Calculated properties

When the (100) Ta8W surface [I4/mmm] (film thickness 14.7 Å) is calculated with DFT (PBEsol), the surface energy is 2.8 J/m2.

We ran rVV10 on a neutral Sn monovacancy in ZrTaSn2Se8 [P2/m] (36-atom host supercell) (remark: doubtful: the cell, or its vacuum, may be too small for this result) and found that its density of states within about 0.4 eV of the Fermi level is 0.367 states/eV per atom.

When the (010) Ti2ZnGe3 surface [Amm2] (film thickness 3.7 Å) is calculated with r2SCAN meta-GGA, the density of states within about 0.2 eV of the Fermi level is 0.775 states/eV per atom.

When the (110) NbW2Ge2Si4 surface [I4mm] (film thickness 9.2 Å) is calculated with r2SCAN meta-GGA, the work function is 4.2 eV.

In experiments on bulk RbVO3 (Pbcm), the band gap is 3.1 eV (powder, 295 K, diffuse reflectance). We ran mBEEF on the (010) RbVO3 surface [Pbcm] (film thickness 11.3 Å) and found that its calculated smallest direct gap is 3.249 eV.

When a neutral Fr monovacancy in Fr2CuF5 [P4/mmm] (32-atom host supercell) is calculated with r2SCAN+D4, the density of states within about 0.4 eV of the Fermi level is 0.253 states/eV per atom, the spin polarisation near the Fermi level is 66.41 %, the net spin moment of the cell is 4.754 μB and the largest spin moment on one atom is 0.780 μB.

We ran DFT (PBEsol) on Ta3Mo2Fe [P4/mmm] (remark: without LO-TO splitting) and found that its highest zone-center phonon frequency is 256 cm-1.

When Fe-site Re in CsCl-type FeSi (on 1 of 16 sublattice sites) is calculated with HSE06 hybrid DFT, the density of states within about 0.4 eV of the Fermi level is 0.082 states/eV per atom.

When a neutral Au monovacancy in FrAuSe [Cmcm] (24-site supercell, all Δμ = 0 relative to the elemental phases) is calculated with DFT (PBEsol), the formation energy is 1.0 eV.

As measured, Zn2TaN3 (alloy, P63mc) has a band gap of 2.4 eV (film, UV-Vis absorption). When Zn2TaN3 [Cmc21] is calculated with HISS, the calculated band gap is 4.2 eV.

We ran DFT (PBEsol) on the (110) Sr2MgBi2 surface [Cmc21] (film thickness 18.8 Å) and found that its surface energy is 0.8 J/m2.

We ran r2SCAN meta-GGA on the (0001) Au2AgZn4 surface [R-3m] (film thickness 13.8 Å) and found that its calculated band gap is 0.0 eV.

When Hf-site Ti in ScHfPt4In2 [P-6m2] (on 1 of 4 sublattice sites) is calculated with HSE06 hybrid DFT, the substitution energy is 1.1 eV.

We ran rev-vdW-DF2 on Te-site Sb (site 2 of 4) in ordered W0.5Mo0.5STe [Pm] (on 1 of 8 sublattice sites) and found that its calculated widest gap near the Fermi level is 0.338 eV and its calculated gap between filled and empty levels is 0.000 eV.

We ran r2SCAN+SOC on Pd2AuZn3 [P4/mmm] and found that its density of states within about 0.4 eV of the Fermi level is 0.284 states/eV per atom.

When CoPt3Ni2Al5Cd [P1] (large pair separation) is calculated with r2SCAN meta-GGA (remark: not the ground state), the density of states within about 0.4 eV of the Fermi level is 0.333 states/eV per atom, the spin polarisation near the Fermi level is -6.83 %, the net spin moment of the cell is 3.242 μB and the largest spin moment on one atom is 1.574 μB.